## wurtzite CdTe (P63mc), +3.6% shear strain between [11-20] and [1-100]
HSE06 results
computed band gap: 1.46 eV
expt.: CdTe (P63mc): band gap 1.47 eV (film, UV-Vis absorption)

## Ti2CoMg (F-43m), on the lattice of Mn2CoMg
PBEsol results
computed band gap: 0.00 eV

## copper indium ditelluride (No. 160)
PBEsol results
transverse speed of sound in a polycrystal: 1.702 km/s
elastic Debye temperature: 184.1 K
expt.: CuInTe2 (I-42d): transverse speed of sound 1.853 km/s (polycrystal, 295 K, ultrasonic pulse-echo), Debye temperature 197.5 K (polycrystal, from elastic constants, pulse-echo overlap sound velocities)

## LiMgSc8Ag2Zn4 (No. 10)
WC results
density of states within about 0.4 eV of the Fermi level: 0.991 states/eV per atom

## MgZn3Se2Te2 (No. 156)
r2SCAN results
formation energy: -0.77 eV/atom

## Ru8Sn (No. 139)
PBEsol results
density of states within about 0.2 eV of the Fermi level: 0.852 states/eV per atom

## SrCaNi8Sn4 (I422), +0.8% biaxial strain in the (110) plane
PET-OMat-S (machine-learned potential) results
energy relative to the unstrained cell: 0.643 meV/atom
mean in-plane stress, positive in tension: 0.765 GPa

## GaB3N2P2, sheet, +1% uniaxial strain in its plane, at right angles to a shortest lattice vector
HSE06 results
computed band gap: 2.56 eV

## NiWSb2 (No. 194)
MACE-MPA-0 (machine-learned potential) results
shear modulus (Hill average): 42.28 GPa
Young's modulus (Hill average): 113.3 GPa
elastic constant C11: 139.0 GPa
elastic constant C12: 92.94 GPa
elastic constant C13: 107.7 GPa
elastic constant C33: 195.5 GPa

## LaLuO3 (P3m1)
PBEsol results
computed smallest direct gap: 4.334 eV
expt.: LaLuO3 (Pnma): optical gap 5.6 eV (at an unstated temperature, on a single crystal)

## RhNi3Al4 (No. 123)
rev-vdW-DF2 results
volume: 12.3 Å³/atom

## cadmium metagermanate (No. 167), under 10 GPa pressure
PBEsol results
mean electron effective mass: 0.20 m_e